DFT results

BEEF-vdW predicts that triclinic LaCoInGaBi (P-1) (Pmmm atomic arrangement) has a N(E) within ~0.4 eV of E<sub>F</sub> of 0.612 states/eV per atom.
rVV10 gives orthorhombic BaCd<sub>2</sub> (Imma) a N(E) within ~0.4 eV of E<sub>F</sub> of 0.810 states/eV per atom.
hybrid DFT (HSE06) predicts that YZnAl (P63/mmc) has a N(E) within ~0.4 eV of E<sub>F</sub> of 0.463 states/eV per atom.
HLE17 predicts that monoclinic Y<sub>5</sub>ScSb<sub>6</sub> (C2/m) ((001) in-plane biaxial strain of +0.75%) has a N(E) within ~0.4 eV of E<sub>F</sub> of 0.125 states/eV per atom.
DFT (r2SCAN) predicts that monoclinic Ti<sub>8</sub>CdCu<sub>3</sub> (C2/m) (+2.4% [001] uniaxial strain, lateral dimensions fixed) has a N(E) within ~0.4 eV of E<sub>F</sub> of 0.828 states/eV per atom, an E<sub>strained</sub> − E<sub>unstrained</sub> of 4.864 meV atom⁻¹ and a uniaxial stress (tension positive) of 4.281 GPa.
DFT (r2SCAN) predicts that tetragonal Cu<sub>9</sub>Ni<sub>2</sub>Au (P4/mmm) (lattice fixed to that of Pd<sub>9</sub>Ni<sub>2</sub>Au) has a N(E) within ~0.4 eV of E<sub>F</sub> of 0.689 states/eV per atom.
TPSS gives trigonal NbW<sub>3</sub>S<sub>3</sub>Se<sub>5</sub> (P3m1) a N(E) within ~0.4 eV of E<sub>F</sub> of 0.251 states/eV per atom.
AM05 predicts that Co2PdNi9 (P4/mmm) has a N(E) within ~0.4 eV of E<sub>F</sub> of 1.374 states/eV per atom, a spin polarisation of the electronic states near the Fermi level of -68.77 % and a highest spin magnetic moment among all atomic sites of 1.756 μ_B.
DFT (r2SCAN) gives orthorhombic Pt<sub>2</sub>Ag<sub>5</sub>Au<sub>5</sub> (Pmmm) a N(E) within ~0.4 eV of E<sub>F</sub> of 0.342 states/eV per atom.
DFT (LDA) predicts that Ta3Ge (I-4) has a N(E) within ~0.4 eV of E<sub>F</sub> of 0.669 states/eV per atom.
HSE12s predicts that Fe3CoPtNi7 (Pmmm) (remark: doubtful: the cell isn't fully relaxed) has a N(E) within ~0.4 eV of E<sub>F</sub> of 0.308 states/eV per atom, a spin polarisation of the electronic states near the Fermi level of -30.57 % and a highest spin magnetic moment among all atomic sites of 3.593 μ_B.
DFT (r2SCAN) predicts that tetragonal Mn<sub>8</sub>Co<sub>10</sub>NiPd (I4/mmm) ((001) in-plane biaxial strain of -1.2%) has a N(E) within ~0.4 eV of E<sub>F</sub> of 0.838 states/eV per atom, a spin polarisation of the electronic states near the Fermi level of 29.37 % and a highest spin magnetic moment among all atomic sites of 2.985 μ_B.
DFT (r2SCAN) gives ZrMn6GaSn5 (P-6m2) (on the lattice of ZrMn6GaPb5) a N(E) within ~0.4 eV of E<sub>F</sub> of 0.564 states/eV per atom, a spin polarisation of the electronic states near the Fermi level of -27.33 %, a modulus of rigidity (Hill average) of 38.70 GPa, a polycrystalline Young's modulus (Hill) of 91.60 GPa, a C11 of 100.1 GPa and a C12 of 21.12 GPa.
r2SCAN+SOC gives cubic zirconium dodecaboride (Fm-3m) a N(E) within ~0.4 eV of E<sub>F</sub> of 0.095 states/eV per atom.
DFT-PBEsol gives CrTi2HfC2N2 (Cm) (Cm order with 54% unlike pairs) a N(E) within ~0.4 eV of E<sub>F</sub> of 0.362 states/eV per atom, a spin polarisation of the electronic states near the Fermi level of 3.41 %, a highest spin magnetic moment among all atomic sites of 1.803 μ_B and a total energy with respect to the Cm configuration with 29% unlike-atom pairs of -9.059 meV atom⁻¹.
BLYP gives trigonal ordered V<sub>3</sub>Te<sub>0.5</sub>Se<sub>0.5</sub> (P3) (at p = 3 GPa) a N(E) within ~0.4 eV of E<sub>F</sub> of 0.646 states/eV per atom.
DFT (r2SCAN) gives orthorhombic Ag<sub>2</sub>Te<sub>2</sub>O<sub>7</sub> (Imma) ((001) in-plane biaxial strain of -1.5%) (remark: doubtful: the average over energy may be far from the value at the Fermi level itself, and can even change the other way) a N(E) within ~0.4 eV of E<sub>F</sub> of 0.257 states/eV per atom.
hybrid DFT (HSE06) gives hexagonal LaFe<sub>2</sub>Ga (P6<sub>3</sub>/mmc) (spin polarisation off) a N(E) within ~0.4 eV of E<sub>F</sub> of 0.842 states/eV per atom.
DFT-PBEsol predicts that trigonal Hf<sub>3</sub>ZrIn<sub>2</sub>C<sub>2</sub> (P-3m1) has a N(E) within ~0.4 eV of E<sub>F</sub> of 0.303 states/eV per atom.
DFT (r2SCAN) gives trigonal BiCo<sub>2</sub>F<sub>9</sub> (P321) (remark: doubtful) a N(E) within ~0.4 eV of E<sub>F</sub> of 0.521 states/eV per atom.
DFT (r2SCAN) gives monoclinic Fe<sub>3</sub>Ir<sub>2</sub>Pt<sub>4</sub>Ni<sub>3</sub> (P2/m) a N(E) within ~0.4 eV of E<sub>F</sub> of 0.583 states/eV per atom, a spin polarisation of the electronic states near the Fermi level of -21.80 % and a highest spin magnetic moment among all atomic sites of 3.371 μ_B.
DFT-PBEsol predicts that Ir2Sn (Pnma) has a N(E) within ~0.4 eV of E<sub>F</sub> of 0.552 states/eV per atom, a modulus of rigidity (Hill average) of 85.26 GPa, a polycrystalline Young's modulus (Hill) of 228.9 GPa, a ν<sub>H</sub> of 0.342, a v<sub>L</sub> (polycrystal) of 4.500 km/s and a transverse elastic wave velocity in the polycrystal of 2.203 km/s.
hybrid DFT (HSE06) gives orthorhombic ScRhGa (Pnma) a N(E) within ~0.4 eV of E<sub>F</sub> of 0.474 states/eV per atom.
MGGAC gives tetragonal Sr<sub>2</sub>CuFeO<sub>3</sub>S (P4/nmm) a N(E) within ~0.4 eV of E<sub>F</sub> of 0.110 states/eV per atom, a spin polarisation of the electronic states near the Fermi level of -60.29 % and a highest spin magnetic moment among all atomic sites of 4.073 μ_B. In the lab, Sr2CuFeO3S (P4/nmm) shows an ordered moment of 3.42 μB (for Fe, 1.5 K, neutron powder diffraction).